{"compound": "barium zinc fluoride", "space_group": "No. 36", "method": "vdW-DF-cx", "lattice constant a [Å]": 4.223, "lattice constant b [Å]": 14.501, "lattice constant c [Å]": 5.806, "lab value": "a = 4.191, b = 14.528, c = 5.837 Å (100 K, diffraction, on the paper's own axes)"}
{"compound": "Li₂In₂GeS₆", "space_group": "No. 9", "method": "RPBE", "lattice constant a [Å]": 12.609, "lattice constant b [Å]": 7.408, "lattice constant c [Å]": 12.555, "cell angle β [degrees]": 109.58, "lab value": "a = 12.165, b = 7.084, c = 12.131 Å (single crystal, 296 K, single-crystal diffraction, on the paper's own axes)"}
{"compound": "α-manganese(II) molybdate", "method": "HSEsol", "lattice constant a [Å]": 10.428, "lattice constant b [Å]": 9.440, "lattice constant c [Å]": 7.102, "cell angle β [degrees]": 106.36, "lab value": "a = 10.469, b = 9.516, c = 7.143 Å (single crystal, single-crystal X-ray diffraction, on the paper's own axes)"}
{"compound": "AuBe5-type ZrNi₅", "method": "vdW-DF-cx", "lattice constant a [Å]": 6.623, "lab value": "a = 6.72 Å"}